[LDA] HfSnO₄ (P4/mmm, no. 123), under 8 GPa: average volume per atom = 10.4 Å^3/atom
[r²SCAN+rVV10] ordered In₀.₈Ga₀.₂As (R3m, no. 160) (remark: doubtful: the gap is so narrow that the bands may be crossed or inverted): theoretical minimum direct energy gap = 0.045 eV; vs lab value: In0.8Ga0.2As (alloy, zinc blende, F-43m): band gap 0.55 eV (film, 77 K, photoluminescence)
[r2SCAN] Hf₃Co₃Ge₂Si (P6̄, no. 174): density of states within about 0.2 eV of the Fermi energy = 0.475 states/eV per atom, spin polarization around the Fermi energy = 16.48 %
[PBEsol] ZrNbSi₄ (F222, no. 22): density of states within about 0.2 eV of the Fermi energy = 0.222 states/eV per atom
[PBEsol] RuWCN (P6̄m2, no. 187): average volume per atom = 10.0 Å^3/atom
[WC] Li₂SO₃ (Cc, no. 9): hole eff. mass (directional harmonic avg.) = 2.048 m₀
[LDA] Sn₂SbNbO₆ (P4/mmm, no. 123): density of states within about 0.2 eV of the Fermi energy = 0.230 states/eV per atom
[MACE-MPA-0 (machine-learned potential)] Zr₄Ta₄SiCN₄ (C222, no. 21): lowest zone-center optical phonon frequency (negative if imaginary) = -27.72 1/cm
[rigid-ion Morse (force field)] SnSi₂O₆ (C2, no. 5), uniaxial [100] strain of +3%, laterally clamped: energy relative to the unstrained structure = 2.482 meV atom⁻¹, uniaxial stress (+ tensile, − compressive) = 2.042 GPa
[r2SCAN] MgScSe2I (I-4m2), at 6 GPa (remark: without LO-TO splitting): highest-frequency Γ mode without LO–TO splitting = 341 1/cm
[r2SCAN] SrAl₂ZrO₆ (P4/mmm, no. 123), under 6 GPa: hole eff. mass (directional harmonic avg.) = 0.805 m₀
[GLLB-SC] PbGe₂SiS₅ (Cm, no. 8) (remark: doubtful): hole eff. mass (directional harmonic avg.) = 0.607 m₀
[PBEsol] Pb₂TiSnO₆ (P4mm, no. 99), (001)-plane biaxial strain: -1%: theoretical band gap = 1.60 eV
[PBEsol] InGaO₃ (R3c, no. 161): average volume per atom = 11.1 Å^3/atom; vs lab value: InGaO3 (P63/mmc): volume 11.42 Å³/atom (diffraction)
[PBEsol] Co₂ZrSi₂ (I4/mmm, no. 139), -2.25% uniaxial deformation along [110]: average lateral strain = 0.506 %
[SevenNet-0 (machine-learned potential)] HfSiC₂ (P3m1, no. 156): average volume per atom = 13.0 Å^3/atom
[PBE] ordered AlSb₀.₇₅P₀.₂₅ (P4̄3m, no. 215) (remark: without LO-TO splitting): highest-frequency Γ mode without LO–TO splitting = 351 1/cm
[r2SCAN] La2RuInO6 (I4/m): theoretical band gap = 0.00 eV
[WC] Ga₅P₂Bi₃ (Imm2, no. 44), (100)-plane biaxial strain: -4.5% (remark: doubtful): density of states within about 0.2 eV of the Fermi energy = 0.093 states/eV per atom
[PBEsol] copper(I) perrhenate (Fd3̄m, no. 227): crystallographic density D_x = 6.598 g/cm3, average nearest-neighbor distance = 1.794 Å, cell parameter a = 8.580 Å, ⟨d_NN⟩ (Cu site, 8-fold coordination) = 2.764 Å; vs lab value: CuReO4 (phase not stated): density 5.7 g/cm³
[mBJ] Zn₇S₆Se (Imm2, no. 44), (001)-plane biaxial strain: -0.5%: hole eff. mass (directional harmonic avg.) = 0.604 m₀
[MACE-MPA-0 (machine-learned potential)] Pt8In2Te (P4/mmm), -4.5% biaxial strain in the (001) plane, other dimensions held: energy relative to the unstrained structure = 94.14 meV atom⁻¹, half-trace of the in-plane stress tensor (compression negative) = -22.25 GPa
[PBEsol] Lu₂Y (R3̄m, no. 166): cell parameter a = 3.463 Å, lattice constant c = 24.82 Å, crystallographic density D_x = 8.481 g/cm3, average nearest-neighbor distance = 3.382 Å
[PBE] As₂STe₂, 2D form: lowest zone-center optical phonon frequency (negative if imaginary) = -74.52 1/cm
[PBE] SnSrTi₂O₆ (P4/mmm, no. 123): theoretical minimum direct energy gap = 1.680 eV
[PBEsol] GaB2Sb3 (Cc): ⟨d_NN⟩ (B site, 4-fold coordination) = 2.302 Å
[r2SCAN] Ni₆GaSn (P6̄m2, no. 187), (0001)-plane biaxial strain: +1.2% (remark: doubtful): density of states within about 0.2 eV of the Fermi energy = 0.782 states/eV per atom
[TPSS] V₆PbGe (P6̄m2, no. 187): theoretical band gap = 0.00 eV
[PBEsol] Lu₃GaN₄ (Pm3̄m, no. 221): G_H = 138.2 GPa, aggregate Young's modulus Y (VRH) = 333.7 GPa, second-order elastic constant C11 = 383.5 GPa, second-order elastic constant C12 = 93.44 GPa, second-order elastic constant C44 = 133.8 GPa
[PBEsol] Na₂AlBC₂ (P6̄m2, no. 187): average volume per atom = 12.5 Å^3/atom
[PBEsol] Sc2GaAlS6 (R3), +2% uniaxial strain along [0001]: energy relative to the unstrained structure = 2.172 meV atom⁻¹, uniaxial stress (+ tensile, − compressive) = 1.821 GPa
[PBE] ordered Ge₀.₇₅Si₀.₂₅ (P4̄m2, no. 115): cell parameter a = 4.013 Å, lattice constant c = 5.673 Å, crystallographic density D_x = 4.471 g/cm3, average nearest-neighbor distance = 2.447 Å